compound  symmetry  system  method  remark  result  measured
In3AlP4  Cm  (010) surface, 4.1 Å film  HSE06@PBE  -  calculated E<sub>g</sub> 2.60 eV  In3AlP4 (alloy, P63mc): band gap = 2.05 eV (nanostructure, 300 K, cathodoluminescence)
Ba2LaRuO6  R-3, No. 148  Ir_{Ru} defect, x_Ir = 25%  DFT (PBEsol)  doubtful  cell spin magnetic moment 11 Bohr magnetons  -